NiAs-type PtSn in P63/mmc, -1.5% uniaxial strain along [0001]; PET-MAD-S 1.6 (machine-learned potential); V/N: 20.1 A^3/atom [measured: unstrained PtSn (P63/mmc): volume 19.78 Å³/atom (diffraction)]
TiMoCo4 in F-43m; MACE-MPA-0 (machine-learned potential); V/N: 12.3 A^3/atom
SnC (tin monocarbide) in P3m1, trigonal; DFT (PBE); V/N: 16.4 A^3/atom
Ta2CS in R-3m, rhombohedral, under biaxial strain of -1.2% in the (10-10) plane; PET-OMAD-S (machine-learned potential); V/N: 13.3 A^3/atom
NiTi2 in Fm-3m; DFT (PBEsol); V/N: 16.0 A^3/atom [measured: NiTi2 (Fd-3m): volume 15.11 Å³/atom (diffraction)]
CaSn2ZnO4 in P4mm, tetragonal, at a pressure of 2 GPa; DFT-LDA; V/N: 13.9 A^3/atom
AuO2F6 in P-1, at 3 GPa; vdW-DF-C09; V/N: 11.4 A^3/atom [measured: AuO2F6 (P-1) at ambient pressure: volume 13.06 Å³/atom (diffraction)]
cubic perovskite lead metastannate; MS2; V/N: 13.4 A^3/atom [measured: PbSnO3 (Fd-3m): volume 15.39 Å³/atom (diffraction)]
K3Na2Cl5 in Immm, orthorhombic, under uniaxial strain of +1% in the [010] direction; PET-MAD-S 1.6 (machine-learned potential); V/N: 27.6 A^3/atom
WCrP2I2 in P-6m2, hexagonal; DFT-LDA; V/N: 18.9 A^3/atom
Co3Ni2Si10 in R-3m, rhombohedral; GFN1-xTB (tight binding); V/N: 14.1 A^3/atom
ZnTe (zinc telluride) in R3m, rhombohedral; bond-order (force field); V/N: 27.4 A^3/atom [measured: ZnTe (F-43m): volume 28.22 Å³/atom (diffraction)]
Sn5SbAs6 in Cm, monoclinic; DFT (PBE); V/N: 26.2 A^3/atom
pyrite-type platinum diantimonide in Pa-3, cubic; DFT (PBE); V/N: 23.7 A^3/atom [measured: volume 22.28 Å³/atom (diffraction)]
CdZnO2 in P3m1, trigonal, under biaxial strain of -1.5% in the (0001) plane; revPBE; V/N: 14.8 A^3/atom
AgPdVF6 in P31c, trigonal; PBE+U; V/N: 14.1 A^3/atom
TaW2N3 in P-6m2; DFT (PBEsol); V/N: 10.3 A^3/atom
hexagonal-diamond germanium, under biaxial strain of -2.4% in the (10-10) plane; SCAN; V/N: 22.1 A^3/atom [measured: unstrained Ge (Fd-3m): volume 22.64 Å³/atom (298 K, diffraction)]
Co5Pt3Ni2 in P2/m, monoclinic; DFT-LDA; V/N: 11.7 A^3/atom
YSc3AlN5 in Cm, monoclinic, under biaxial strain of +0.5% in the (010) plane; DFT (PBEsol); V/N: 11.4 A^3/atom
2H-tungsten(IV) selenide in P6_3/mmc, hexagonal; r2SCAN+rVV10; V/N: 20.7 A^3/atom [measured: volume 20.15 Å³/atom (diffraction)]
Ba2SnTiO6 in Amm2, orthorhombic, under biaxial strain of +0.5% in the (001) plane; rigid-ion Morse (force field) (remark: doubtful); V/N: 13.5 A^3/atom
skutterudite LaRu4P12, under biaxial strain of -1.6% in the (111) plane; DFT (PBEsol); V/N: 14.9 A^3/atom
ZrRuC in P-62m; PET-OMat-S (machine-learned potential); V/N: 12.8 A^3/atom